Simulation summary

At the GGA-PBE level, Hf1 O6 Pb1 Sr2 in P4/mmm (remark: without LO-TO splitting) shows a highest phonon wavenumber at q = 0 (without LO–TO splitting) of 726 cm⁻¹. At the HSEsol level, Hf2 S8 Si1 Zr1 in Pmm2 (at 4.5 GPa) shows a calculated Eg of 1.0 eV. At the MACE-MPA-0+D3(BJ) (machine-learned potential) level, O6 Sn5 in P21/c (-2% uniaxial strain along [001]) shows a cell volume per atom of 18 A^3/atom. At the GGA-PBEsol level, cubic perovskite cesium lead fluoride shows a harmonic mean of the directional hole effective masses of 0.324 mₑ. At the GGA-PBEsol level, Ni1 Ru1 Si4 in R-3m (at 12 GPa) shows a density of states N(E) averaged over approximately EF ± 0.2 eV of 0.315 states/eV per atom. According to DFT-LDA, Al2 Ba1 O6 Sn1 in Imm2 has a calculated Eg of 0.9 eV. According to MACE-MPA-0 (machine-learned potential), O1-lithium titanium disulfide has an E_f of -1.4 eV atom⁻¹. At the r²SCAN level, ordered CdTe0.5Se0.5 in P-4m2 (-2.4% biaxial strain in the (110) plane) shows an εzz (z normal to the (110) plane) of 3.258 %. At the GGA-PBEsol level, As3 Cd4 Cu1 in P-6m2 shows a density of states N(E) averaged over approximately EF ± 0.2 eV of 0.325 states/eV per atom. At the MACE-MPA-0+D3(BJ) (machine-learned potential) level, Al1 La1 O6 Y2 in Cm shows a cell volume per atom of 14 A^3/atom. According to GGA-PBEsol, Zr3HfO8 in R-3m (at 10 GPa) has a cell volume per atom of 10 A^3/atom. As measured, unstrained Si (Fd-3m) has a volume of 20.02 Å³/atom (298 K, diffraction). At the modified Tersoff (force field) level, 4H-Si in P63/mmc (+1% biaxial strain in the (11-20) plane) shows a cell volume per atom of 20 A^3/atom.